Simulation summary

Compound & Space group & Theory & Remark & Result & experiment \\
\hline
NaMn(CO3)2 & P-1 & r2SCAN+U & - & volume 10.4 Å3/atom & - \\
tetragonal Ag2BeSiS4 & I-4 & an optimally tuned hybrid (PBE-based) & - & optimally tuned α_SR 29.7 %; mean-square spread of the Wannier orbital chosen for optimal tuning 2.06 Å² & - \\
cubic CdRh2O4 & Fd-3m & r2SCAN, on the structure from r2SCANh & - & ε_∞ (r2SCAN) 7.44 & - \\
Ca3Ga2Sn2 & Immm & Meep, on r2SCAN & - & extinction ratio of the wire-grid polariser at a wavelength of 193 nm 12.3 dB; WGP transmittance at 193 nm 28 % & - \\
tetragonal Ga2GeTe & I-42d & r2SCAN & - & r2SCAN electron-phonon coupling constant λ at a doping of 0.1 holes per atom 0.45; Allen–Dynes log-average phonon frequency (0.1 holes/atom, r2SCAN) 12.9 meV; r2SCAN superconducting transition temperature from anisotropic theory with 0.1 holes per atom 0.9 K; superconducting critical temperature T_c at a hole concentration of 0.1 per atom in r2SCAN 0.9 K & - \\
rhombohedral CdInSbTe & R3m & HSE06 & - & lattice thermal conductivity (LTC) along the highest-LTC direction, HSE06-BTE, 300 K 6.72 W/m-K; increase in lattice thermal conductivity on isotopic purification at 300 K (HSE06) 1.14 % & - \\
YMoF6 & R-3 & r2SCAN+U & - & bulk modulus B 6 GPa & - \\
tetragonal Fe5Ir4 & I4/mmm & r2SCAN & - & enthalpy of formation -0.15 eV/atom & - \\
α-PbO2-type GeO2 & Pbcn & r2SCANh & - & volume 9.0 Å3/atom & GeO2 (P42/mnm): volume = 9.23 Å³/atom (diffraction) \\
cubic Sr3Ir4Ga4 & I-43m & r2SCAN & - & volume 21.2 Å3/atom & - \\
orthorhombic KBePO4 & Pna21 & TASK & - & calculated E_g^dir − E_g (TASK) 0.00 eV & - \\
orthorhombic KCuScTe3 & Cmcm & r2SCAN & without scattering by electrons; metallic, and in good metals electrons carry most of the heat; the lattice part leaves out scattering by electrons, so may be too high & κ_ph,a (300 K, r2SCAN BTE) 1.78 W/m-K; b-axis lattice thermal conductivity at 300 K from the Boltzmann transport equation with r2SCAN 0.32 W/m-K; lattice thermal conductivity along [001] at 300 K obtained by solving the BTE with r2SCAN force constants 0.95 W/m-K; average lattice thermal conductivity κ_L at 300 K without isotope scattering (Boltzmann transport equation, r2SCAN) 1.02 W/m-K; max. principal κ_L (300 K, BTE, r2SCAN) 1.78 W/m-K & - \\